First-principles data

With HSE06, we obtain for tetragonal PdNiRu2P2 [P-4m2] a maximum zone-centre vibrational frequency of the computational cell of 460.6 cm^-1 and a mixing enthalpy with respect to F-43m RuPdP and F-43m RuNiP of 18.90 meV per atom. With PBEsol, we obtain for GeSi5C2 [Pmm2] a calculated band-gap energy of 0.00 eV. With PBEsol, we obtain for CdZn3STe3 [Amm2] a formation energy from the elements of -0.46 eV per atom. With PBEsol, we obtain for hexagonal MgZr4SiC2 [P-6m2] a formation energy from the elements of -0.68 eV per atom. Calculations on Cs2LiMoF6 [Fm-3m] with Hartree-Fock yield a volume per atom of 17.7 Å^3/atom. With LDA, we obtain for trigonal In2AuCu2 [P3m1] (lattice fixed to that of Ni2AuIn2) an electronic DOS in a window of about ±0.2 eV centered on the Fermi energy of 0.246 states/eV per atom. With HISS, we obtain for rhombohedral ordered In0.75Ga0.25P [R-3m] an electronic DOS in a window of about ±0.2 eV centered on the Fermi energy of 0.385 states/eV per atom. With PET-MAD-S 1.6 (machine-learned potential), we obtain for calcite-type gallium borate (ε_[0001] = -0.8%, uniaxial) a volume per atom of 8.5 Å^3/atom. When unstrained GaBO3 (R-3c) is measured, the volume is 8.53 Å³/atom (100 K, diffraction). With PBEsol, we obtain for tetragonal GaCuMg4 [I422] (ε_biax = -1.5% in the (100) plane) (remark: without LO-TO splitting) an ω_max(Γ) of 271 cm^-1. With r²SCAN+D3(BJ), we obtain for rhombohedral GeBiTe3 [R-3] (uniaxially strained by +4.5% along [1-100], zero transverse strain) an E(ε) − E(0) of 12.09 meV per atom and a uniaxial stress (tension positive) of 2.442 GPa. With LAK, we obtain for tetragonal AgAuBaGe2 [I-4m2] a formation energy from the elements of -0.37 eV per atom. Calculations on cubic TiNH [F-43m] (shear strain of +4.5% between the [001] and [110] directions) with HSE03 yield a calculated band-gap energy of 1.12 eV. With r²SCAN+D3(BJ), we obtain for SeS2 [C2] (+0.5% uniaxial strain along [010]) an E(ε) − E(0) of -0.001 meV per atom and a uniaxial stress (tension positive) of 0.031 GPa. With r²SCAN, we obtain for V4GaGe [P4/mmm] (-1% biaxial strain in the (001) plane) an ε_zz (z normal to the (001) plane) of 0.754 %. Calculations on trigonal In3Pd2 [P-3m1] (ε_[0001] = +2.4%, uniaxial) with BLYP yield an electronic DOS in a window of about ±0.2 eV centered on the Fermi energy of 0.298 states/eV per atom and a uniaxial stress (tension positive) of 1.536 GPa. Calculations on rhombohedral ordered Ga0.75Al0.25P0.5Sb0.5 [R3m] (ε_[11-20] = +2.4%, uniaxial) with r²SCAN yield a volume per atom of 24.9 Å^3/atom. With PBEsol, we obtain for rhombohedral MgRb4P2 [R-3m] a m_e* of 0.21 m0. With r²SCAN, we obtain for hexagonal ordered Si0.5Sn0.5 [P6_3mc] (ε_biax = -2% in the (0001) plane) a volume per atom of 26.4 Å^3/atom. With LDA, we obtain for Sc2In2GaN5 [C2/m] a calculated band-gap energy of 1.36 eV. Calculations on Pb4S3Se [Pmmn] (on the lattice of Hg4S3Se) with TASK yield a calculated band-gap energy of 0.26 eV. With r²SCAN+SOC, we obtain for orthorhombic ordered Ti0.75Zr0.25Ru [Pmmm] an electronic DOS in a window of about ±0.2 eV centered on the Fermi energy of 0.254 states/eV per atom. With r²SCAN, we obtain for ζ′-SnAu5 (ε_[0001] = +0.75%, uniaxial) a lowest zone-center optical phonon frequency (negative if imaginary) of 32.28 cm^-1. Calculations on tetragonal GaZrSc [I4mm] with HSE12 yield a volume per atom of 20.6 Å^3/atom. Calculations on 2H-tantalum(IV) sulfide with rev-vdW-DF2 yield an electronic DOS in a window of about ±0.2 eV centered on the Fermi energy of 0.788 states/eV per atom.